1. K2NiF4-type Ca₂GeO₄: rigid-ion Morse (force field) volume 11.7 Å³ per atom [experiment: Ca2GeO4 (Pnma): volume 14.46 Å³/atom (295 K, diffraction)]